Computed values

Within SevenNet-0 (machine-learned potential), PbZrO3 (Pnma, orthorhombic) is found to have a heat of formation of -2.46 eV/atom.
Within PBEsol, B27 YCu is found to have a heat of formation of -0.24 eV/atom. Experimentally, YCu (Pm-3m) has a formation enthalpy of -39 kJ/mol.
Within PBE+U, NaV2F7 (Cmmm) is found to have a heat of formation of -3.15 eV/atom.
L10 MnIr (P4/mmm) was studied in LDA (remark: doubtful: it includes the strain energy of another functional's geometry), where its heat of formation equals -0.08 eV/atom.
ScMg2TaS6 (Fm-3m) was studied in PET-OMAD-S (machine-learned potential), where its heat of formation equals -0.78 eV/atom.
Within WC, Ti6VSiC4 (P-6m2, hexagonal) (remark: doubtful: it includes the strain energy of another functional's geometry) is found to have a heat of formation of -0.74 eV/atom.
MoTiN (Pmn21, orthorhombic) was studied in PBE, where its heat of formation equals -0.91 eV/atom.
Within r²SCAN, Zr6CN5 (P2/m, monoclinic) is found to have a heat of formation of -1.86 eV/atom.
Ta3Ti2C5 (C2/m, monoclinic) was studied in WC, where its heat of formation equals -0.90 eV/atom.
Within PBE, YScGaN3 (P3m1, trigonal) is found to have a heat of formation of -1.19 eV/atom.
Hf4Pt3NiGe4 (R3m) was studied in r²SCAN, where its heat of formation equals -1.01 eV/atom.
Hf3ZrCN3 (Pm, monoclinic) was studied in rev-vdW-DF2 (remark: doubtful: it includes the strain energy of another functional's geometry), where its heat of formation equals -1.71 eV/atom.
Zn2HfSnO6 (R3, rhombohedral) was studied in optB86b-vdW (remark: doubtful: it includes the strain energy of another functional's geometry), where its heat of formation equals -2.29 eV/atom.
ordered Sr0.5Ba0.5PbS3 (I-42m, tetragonal) was studied in PBEsol, where its heat of formation equals -0.94 eV/atom.
Within PET-OMat-S (machine-learned potential), Mn3Co3Ni2N2 (P4mm) is found to have a heat of formation of -0.11 eV/atom.
BaSb2O6 (P-31m, trigonal) was studied in MACE-MPA-0 (machine-learned potential), where its heat of formation equals -2.09 eV/atom.
Within PBE, TaTi3Si3Ge (Pm, monoclinic) is found to have a heat of formation of -0.64 eV/atom.
B3N2As (P-6m2) was studied in rev-vdW-DF2, where its heat of formation equals -0.22 eV/atom.
Hf2TiCrN4 (P2/m, monoclinic) was studied in PBE, where its heat of formation equals -1.32 eV/atom.
Ag2HgGeS4 (I-4, tetragonal) was studied in PBE+D3(BJ), where its heat of formation equals -0.30 eV/atom.
Within PBE, Pt3PdSi4 (Pm) (remark: doubtful: it includes the strain energy of another functional's geometry) is found to have a heat of formation of -0.63 eV/atom.
Co3In2Te2 (R-3m, rhombohedral) (spins ferromagnetic) was studied in PBE (remark: doubtful: it includes the strain energy of another functional's geometry), where its heat of formation equals 0.06 eV/atom.
SnWSe4 (P2/m) was studied in LDA (remark: doubtful: it includes the strain energy of another functional's geometry), where its heat of formation equals -0.28 eV/atom.
Within SevenNet-0+D3(BJ) (machine-learned potential), Hg2ZnTe3 (C2) (remark: doubtful: it relaxed to a cell whose proportions differ from the given one's by over 8%) is found to have a heat of formation of -0.16 eV/atom.
Within PBE, LiGaSTe (P3m1, trigonal) is found to have a heat of formation of -0.58 eV/atom.
Sn3ZrS4Se4 (P-3m1, trigonal) was studied in vdW-DF, where its heat of formation equals -0.73 eV/atom.
ordered Sn0.75Si0.25O2 (R-3, rhombohedral) was studied in PBE, where its heat of formation equals -1.70 eV/atom.
Within PET-OMat-S (machine-learned potential), Sc6Y2CN (Fm-3m, cubic) is found to have a heat of formation of -0.33 eV/atom.
CdSnO2 (P4mm, tetragonal) was studied in LDA (remark: doubtful: it includes the strain energy of another functional's geometry), where its heat of formation equals -1.17 eV/atom.
Ru2O3 (C2/c) was studied in r²SCAN (remark: doubtful: it includes the strain energy of another functional's geometry), where its heat of formation equals -0.95 eV/atom.
Pb3HgSe4 (R-3m, rhombohedral) was studied in PET-MAD-S 1.6 (machine-learned potential), where its heat of formation equals -0.54 eV/atom.
Within rev-vdW-DF2, TiNbS4 (P-6m2) (remark: doubtful: it includes the strain energy of another functional's geometry) is found to have a heat of formation of -1.26 eV/atom.